Experimentally, unstrained Al2O3 (C2/m) has a volume of 9.37 Å³/atom (diffraction). We ran rigid-ion Morse (force field) on theta-aluminum oxide (uniaxial strain ε = +2% along [001]) and found that its mean atomic volume is 8.9 Å^3/atom.